{"compound": "monoclinic lithium metaborate", "method": "LDA", "calculated largest energy gap near the Fermi level [eV]": 5.541, "calculated occupied-unoccupied gap [eV]": 5.541, "lab value": "optical gap = 7.56 eV (vacuum-UV transmission cutoff)"}
{"compound": "ilmenite CdSnO3", "space_group": "R-3", "system": "(0001) surface, 20.0 Å film", "method": "PBE", "VBM depth below vacuum [eV]": 6.36}
{"compound": "(10-10) ZrCe2O6 surface", "space_group": "P-3m1, trigonal", "system": "13.0-Å-thick slab", "method": "PET-OMat-S (machine-learned potential)", "E_surf [J/m²]": 1.18}
{"compound": "(100) R-niobium pentoxide surface", "system": "12.9-Å-thick slab", "method": "PBEsol", "electron affinity χ [eV]": 4.61, "lab value": "Nb2O5 (phase not stated): electron affinity = 4.25 eV"}
{"compound": "GaIn3Se4", "space_group": "Cm, monoclinic", "system": "2D form, 1-layer", "method": "PBEsol+D3(BJ)", "calculated minimum vertical band gap [eV]": 1.643}
{"compound": "(11-20) Pb5S3Te2 surface", "space_group": "R-3m, rhombohedral", "system": "6.5-Å-thick slab", "method": "PBEsol", "mean NN distance [Å]": 2.851, "separation of the film's two opposite outermost atomic planes [Å]": 4.662, "min. internuclear distance [Å]": 2.653}
{"compound": "lithium hydroxide (LiOH)", "space_group": "P4/nmm, tetragonal", "system": "neutral native H interstitial, 48-atom host supercell, chemical potentials taken from the elemental phases", "method": "PBE+D3(BJ)", "remark": "doubtful: the cell isn't fully relaxed", "formation enthalpy [eV]": 2.53}
{"compound": "(11-20) RuMo surface", "space_group": "P-6m2, hexagonal", "system": "6.8-Å-thick slab", "method": "PBE", "workfunction [eV]": 4.23}
{"compound": "cubic rubidium calcium chloride", "method": "LDA", "lattice parameter along the a axis [Å]": 5.222, "density [g/cm^3]": 2.704, "mean NN distance [Å]": 2.827, "average distance from Ca to its 6 nearest neighbors [Å]": 2.611}
{"compound": "(110) Fe2TaSc surface", "space_group": "Fm-3m, cubic", "system": "6.4-Å-thick slab", "method": "PBEsol", "remark": "doubtful", "calculated E_gap [eV]": 0.00}
{"compound": "CuBiOTe", "space_group": "P4/nmm", "system": "(100) surface, 6.1 Å film", "method": "PBE", "remark": "doubtful", "workfunction [eV]": 3.64}
{"compound": "monoclinic zinc tungstate", "system": "P incorporated on the O sublattice (2-fold site), 1 out of 16", "method": "PBEsol", "remark": "doubtful", "calculated largest energy gap near the Fermi level [eV]": 0.701}
{"compound": "SnSSe", "space_group": "P3m1, trigonal", "system": "2D form, 1-layer", "method": "optB88-vdW", "cleaving energy [J/m²]": 0.36}
{"compound": "RuCu3", "space_group": "Pm-3m, cubic", "method": "PET-OMat-S (machine-learned potential)", "bulk modulus [GPa]": 156}
{"compound": "HfVO4", "space_group": "Cmmm", "system": "(010) surface, 13.2 Å film", "method": "r²SCAN", "mean NN distance [Å]": 1.921, "separation of the film's two opposite outermost atomic planes [Å]": 12.40, "min. internuclear distance [Å]": 1.821}
{"compound": "GaAl2In3N6", "space_group": "P31m, trigonal", "method": "PET-OMat-S (machine-learned potential)", "V/N [A^3/atom]": 13.5}
{"compound": "(100) orthorhombic platinum silicide surface", "system": "13.9-Å-thick slab", "method": "PBEsol", "workfunction [eV]": 5.09, "lab value": "PtSi (Pnma): work function = 5.4 eV (approximate mid-value of reported values)"}
{"compound": "zinc aluminate spinel", "space_group": "Fd-3m, cubic", "method": "PBEsol", "lattice parameter along the a axis [Å]": 8.112, "density [g/cm^3]": 4.562, "mean NN distance [Å]": 1.927, "average distance from Zn to its 4 nearest neighbors [Å]": 1.949, "lab value": "a = 8.08 Å (spinel), density = 4.62 g/cm³ (gahnite, 298 K)"}
{"compound": "C49 TiSi2", "space_group": "Cmcm", "system": "(001) surface, 7.1 Å film", "method": "PBE", "electronic DOS in a window of about ±0.2 eV centered on the Fermi energy [states/eV per atom]": 0.448}
{"compound": "(100) CuNi surface", "space_group": "C2/m, monoclinic", "system": "8.1-Å-thick slab", "method": "PBEsol", "workfunction [eV]": 5.18}
{"compound": "potassium hexafluorobromate (KBrF6)", "space_group": "R-3, rhombohedral", "method": "HSE06@PBE", "calculated minimum vertical band gap [eV]": 5.261}
{"compound": "PbB2SnO6", "space_group": "R-3, rhombohedral", "system": "neutral missing B atom, 40-atom host supercell", "method": "PBEsol", "net μ_spin per cell [μ_B]": 1, "maximum atom-resolved spin moment [μ_B]": 0.161}
{"compound": "(11-20) C2Si surface", "space_group": "P3m1, trigonal", "system": "7.3-Å-thick slab", "method": "non-SCC DFTB (tight binding)", "E_surf [J/m²]": 2.11}
{"compound": "akimotoite (magnesium metasilicate)", "system": "Sn incorporated on the Mg sublattice, 1 out of 14", "method": "HSE06@PBE", "calculated largest energy gap near the Fermi level [eV]": 4.617, "calculated occupied-unoccupied gap [eV]": 4.617, "lab value": "undoped MgSiO3 (enstatite, Pbca): band gap = 8.8 eV (300 K, normal-incidence specular reflectance)"}
{"compound": "Ag2Al3", "system": "(001) film, about 10 Å thick (on the ordered crystal's own axes)", "method": "PBE", "calculated E_gap [eV]": 0.00}
{"compound": "InGaN2", "space_group": "Pmc21", "system": "(010) surface, 17.5 Å film", "method": "PBE0@PBE", "electron affinity χ [eV]": 4.16}
{"compound": "AlGaN2", "space_group": "Cm", "method": "PBE", "average distance from Ga to its 4 nearest neighbors [Å]": 1.971}
{"compound": "SnHfZn2O6", "space_group": "R3, rhombohedral", "system": "Ag incorporated on the Zn sublattice (site 1 of 2), dopant: Ag, 12.5%", "method": "PW91", "net μ_spin per cell [μ_B]": 1, "maximum atom-resolved spin moment [μ_B]": 0.351}
{"compound": "rock-salt LiBr", "space_group": "Fm-3m", "system": "(001) surface, 8.1 Å film", "method": "SCAN", "VBM depth below vacuum [eV]": 6.90}
{"compound": "GaAl5Se4S2", "system": "2D form", "method": "PBE", "remark": "doubtful", "electron affinity χ [eV]": 4.02}
{"compound": "WSSe", "space_group": "R3m", "system": "sheet, 2 layers", "method": "PBEsol", "calculated E_gap [eV]": 0.90, "lab value": "WSSe (R3m): optical gap = 1.84 eV (film, 1 layer, photoluminescence band centre)"}
{"compound": "NbTa5N6", "space_group": "P-62m, hexagonal", "method": "PET-OMat-S (machine-learned potential)", "C44 [GPa]": 185.2, "VRH Poisson's ratio": 0.263, "longitudinal wave velocity of the polycrystalline aggregate [km s⁻¹]": 6.477, "isotropic aggregate VS [km s⁻¹]": 3.675, "Debye characteristic temperature from elastic data [K]": 537.8}